Computed values

We ran PBE on rock-salt titanium(III) nitride(001) (6.3 Å thick layer) and found that its N(E) within ~0.2 eV of E_F is 0.387 states/eV per atom.
When W2MoN3 [Cm] is calculated with PET-MAD-S 1.6 (machine-learned potential), the enthalpy of formation is -0.3 eV/atom.
We ran PBE on NaBaIn2GaP4 [P-42m] and found that its cell volume per atom is 29 Å³/atom.
We ran r2SCAN on the neutral vacancy in Mo (molybdenum) [Im-3m, No. 229] (54-atom host supercell, chemical potentials taken from the elemental phases) (remark: doubtful) and found that its defect formation enthalpy ΔH_f is 3.1 eV. Experimentally, Mo (bcc, Im-3m) has a vacancy formation energy of 3.2 eV (quenching).
When wurtzite gallium monophosphide(10-10) [P6₃mc, No. 186] (13.3 Å thick layer) is calculated with PBE, the CBM depth below vacuum is 3.9 eV. In experiments on GaP (F-43m), the electron affinity is 3.8 eV.
We ran SevenNet-l3i5 (machine-learned potential) on Cs₂CdF₄ [I4/mmm, No. 139] and found that its cell volume per atom is 22 Å³/atom.
We ran PBEsol on beta-zinc pyrovanadate(110) (5.0 Å thick layer) and found that its ionization energy is 7.7 eV.
We ran PET-OMAD-S (machine-learned potential) on a freestanding sheet of ordered SiSe₁.₅S₀.₅ and found that its highest Gamma-point phonon wavenumber of the calculated cell is 518.8 cm^-1 and its mixing energy relative to isostructural SiS₂ and SiSe₂ sheets is 3.511 meV/atom.